Calculated properties

LaLuSc₂O₆ (P4/mmm, #123)
functional: r2SCAN
volume: 13.0 Å³ per atom

ZrTi₇N₄ (Amm2, #38), [001] axis strained uniaxially by -1%
functional: PBE
volume: 12.8 Å³ per atom

Ti₃CrCN₃ (Cm, #8), [001] axis strained uniaxially by -2%
functional: PBEsol
volume: 9.1 Å³ per atom

Ru₂FeNiSi₈ (R3m, #160)
functional: PBE
volume: 14.1 Å³ per atom

layered perovskite Rb₂MgF₄
functional: PET-MAD-S 1.6 (machine-learned potential)
volume: 16.1 Å³ per atom

Mo4SSe7 (Cm), -1.6% uniaxial strain along [010]
functional: PBE+D3(BJ)
volume: 19.2 Å³ per atom

rhombohedral Sb (R-3m, #166)
functional: PBE
volume: 31.7 Å³ per atom
measured: volume 30.14 Å³/atom (diffraction)

HfTi₄Se₁₀ (P-3m1, #164), -1.2% biaxial strain parallel to (0001)
functional: PBE+D3(BJ)
volume: 20.8 Å³ per atom

Sc₄GaN₅ (I4/mmm, #139)
functional: r2SCAN
volume: 11.0 Å³ per atom

CaBiS2F (P4/nmm)
functional: PET-MAD-S 1.6+D3(BJ) (machine-learned potential)
volume: 21.2 Å³ per atom

Al₂Ge₄O₁₁ (P-1, #2), [010] axis strained uniaxially by -1%
functional: r2SCAN+D3(BJ)
volume: 13.4 Å³ per atom

MoAsI (Pnma, #62), at 4 GPa
functional: PBE+D3(BJ)
volume: 21.0 Å³ per atom

Sn₃GeSi₂N₈ (Pm, #6), [010] axis strained uniaxially by +1.5%
functional: PET-OMat-S (machine-learned potential)
volume: 14.0 Å³ per atom

Na₂NiO₂ (Immm, #71)
functional: PBEsol
volume: 12.2 Å³ per atom
measured: Na2NiO2 (Cmc21): volume 11.84 Å³/atom (diffraction)

BaPd₂P₂ (P4/mmm, #123)
functional: PBEsol
volume: 19.9 Å³ per atom

zinc-blende MnN (F-43m)
functional: PET-OMat-S (machine-learned potential)
volume: 10.0 Å³ per atom